MACE-MPA-0 (machine-learned potential) gives manganese iron gallium germanide (Mn₃Fe₃GaGe) in P4mm, tetragonal (remark: without LO-TO splitting) an ω_max(Γ) of 231 cm⁻¹.
DFT-PBE predicts that MgZnO2 in P3m1 (+3.6% biaxial strain in the (0001) plane, other dimensions held) (remark: without LO-TO splitting) has an ω_max(Γ) of 477 cm⁻¹.
DFT (LDA) gives GaBSb₂ in R3m, rhombohedral (remark: without LO-TO splitting) an ω_max(Γ) of 563 cm⁻¹.
DFT-PBE gives Sn3Ge3As8 in R3 (remark: without LO-TO splitting) an ω_max(Γ) of 243 cm⁻¹.
MACE-MPA-0 (machine-learned potential) gives lanthanum titanium scandium oxide (La₂TiScO₆) in P4/mmm, tetragonal (remark: without LO-TO splitting) an ω_max(Γ) of 674 cm⁻¹.
MACE-MPA-0 (machine-learned potential) gives intermetallic La₂Au₄AgSn in R3̄m, rhombohedral (remark: without LO-TO splitting) an ω_max(Γ) of 108 cm⁻¹.
DFT-PBEsol gives rhombohedral BiFeO3 in R3c (at 2.5 GPa) (remark: without LO-TO splitting) an ω_max(Γ) of 575 cm⁻¹. In the lab, BiFeO3 (R3c) at ambient pressure shows a highest zone-centre phonon of 598.84 cm⁻¹ (E mode, highest Raman-active mode).
DFT-PBEsol predicts that gray antimony (Sb) (+1.2% biaxial strain in the (0001) plane) (remark: without LO-TO splitting) has an ω_max(Γ) of 133 cm⁻¹. Measurements on unstrained Sb (R-3m) find a highest zone-centre phonon of 150.8 cm⁻¹ (single crystal, 290 K, femtosecond pump-probe reflectivity).
Tersoff (force field) gives ordered Si₀.₅Ge₀.₅ in P6̄m2, hexagonal (-1.5% biaxial strain in the (10-10) plane) (remark: without LO-TO splitting) an ω_max(Γ) of 522 cm⁻¹. Measurements on Si0.5Ge0.5 (diamond-type random alloy, Fd-3m) find a highest zone-centre phonon of 490 cm⁻¹ (film, 300 K, Raman scattering).
Stillinger-Weber (force field) predicts that ordered ZnSe₀.₅Te₀.₅ in R3m, rhombohedral (+1.5% biaxial strain in the (0001) plane) (remark: without LO-TO splitting) has an ω_max(Γ) of 308 cm⁻¹.
PET-MAD-S 1.6 (machine-learned potential) predicts that Zr₂As₃NS₁₂ in Pm, monoclinic (remark: without LO-TO splitting) has an ω_max(Γ) of 679 cm⁻¹.
PET-OMat-S (machine-learned potential) predicts that titanium tantalum niobium oxide (TiTa₂NbO₈) in C2/m, monoclinic (remark: without LO-TO splitting) has an ω_max(Γ) of 653 cm⁻¹.
PET-MAD-S 1.6 (machine-learned potential) predicts that ruthenium boride (RuB₂) in Pmmn, orthorhombic (-1.6% uniaxial strain along [100]) (remark: without LO-TO splitting) has an ω_max(Γ) of 818 cm⁻¹.
PET-MAD-S 1.6 (machine-learned potential) gives GaAlNP in R3m, rhombohedral (remark: without LO-TO splitting) an ω_max(Γ) of 680 cm⁻¹.
MACE-MPA-0 (machine-learned potential) gives YAl₂BO₆ in R32, rhombohedral (remark: without LO-TO splitting) an ω_max(Γ) of 892 cm⁻¹.
MACE-MPA-0 (machine-learned potential) gives a 2D form of hafnium selenide (HfSe₂) (+2.4% uniaxial strain in its plane, at right angles to a shortest lattice vector, other dimensions held) (remark: without LO-TO splitting) an ω_max(Γ) of 203 cm⁻¹.
PET-OMat-S (machine-learned potential) gives fluorite-type CoSi2 in Fm-3m (at 5 GPa) (remark: without LO-TO splitting) an ω_max(Γ) of 355 cm⁻¹.
SevenNet-l3i5 (machine-learned potential) gives hexagonal Na3Sb in P63/mmc (+2.4% biaxial strain in the (11-20) plane) (remark: without LO-TO splitting) an ω_max(Γ) of 176 cm⁻¹.
DFT-PBEsol predicts that zinc-blende GaN (+1% uniaxial strain along [111]) (remark: without LO-TO splitting) has an ω_max(Γ) of 532 cm⁻¹. Experiment gives unstrained GaN (F-43m) a highest zone-centre phonon of 552 cm⁻¹.
PET-OMat-S (machine-learned potential) gives Ag₂In₂IClBr₂ in P4mm, tetragonal (remark: without LO-TO splitting) an ω_max(Γ) of 139 cm⁻¹.
PET-MAD-S 1.6 (machine-learned potential) gives tantalum vanadium sulfide (TaVS₅) in I4mm, tetragonal (remark: without LO-TO splitting) an ω_max(Γ) of 467 cm⁻¹.
PBE+D3(BJ) predicts that Sn2ZrS6 in P-3m1 (remark: without LO-TO splitting) has an ω_max(Γ) of 355 cm⁻¹.
DFT (LDA) predicts that GeSi3 in Pmn21 (-1.5% biaxial strain in the (001) plane) (remark: without LO-TO splitting) has an ω_max(Γ) of 516 cm⁻¹. When Si0.75Ge0.25 (diamond-type random alloy, Fd-3m) is measured, the highest zone-centre phonon is 502 cm⁻¹ (film, 300 K, Raman scattering).
DFT-PBEsol predicts that half-Heusler LiZnP (+2.25% uniaxial strain along [110]) (remark: without LO-TO splitting) has an ω_max(Γ) of 377 cm⁻¹. Experimentally, unstrained LiZnP (F-43m) has a highest zone-centre phonon of 363 cm⁻¹ (Raman scattering).
PET-OMat-S (machine-learned potential) gives aluminum antimonide (AlSb) in Cmcm, orthorhombic (-1.5% uniaxial strain along [010]) (remark: without LO-TO splitting) an ω_max(Γ) of 236 cm⁻¹. Experiment gives unstrained AlSb (F-43m) a highest zone-centre phonon of 319 cm⁻¹ (infrared reststrahlen reflectivity).
PET-OMat-S+D3(BJ) (machine-learned potential) gives a 2D form of Mg₂H₂O₃ (+3% biaxial strain in its plane) (remark: without LO-TO splitting) an ω_max(Γ) of 3824 cm⁻¹.
PET-OMat-S (machine-learned potential) predicts that zirconium tungsten carbide (ZrWC₂) in P6̄m2, hexagonal (+2% biaxial strain in the (0001) plane) (remark: without LO-TO splitting) has an ω_max(Γ) of 652 cm⁻¹.
PET-OMAD-S (machine-learned potential) gives intermetallic ScCu₂ in I4/mmm, tetragonal (at 10 GPa) (remark: without LO-TO splitting) an ω_max(Γ) of 299 cm⁻¹.
PET-OMat-S (machine-learned potential) predicts that SbFeO3 in P4mm (remark: not the ground state; without LO-TO splitting) has an ω_max(Γ) of 650 cm⁻¹.
rev-vdW-DF2 predicts that tin magnesium sulfide (SnMgS₂) in P4mm, tetragonal (remark: without LO-TO splitting) has an ω_max(Γ) of 366 cm⁻¹.
MACE-MPA-0 (machine-learned potential) gives lanthanum lutetium tantalum oxide (LaLuTa₂O₈) in P2, monoclinic (remark: without LO-TO splitting) an ω_max(Γ) of 772 cm⁻¹.
DFT-PBE gives GeSc2Te4 in I-4m2 (remark: without LO-TO splitting) an ω_max(Γ) of 211 cm⁻¹.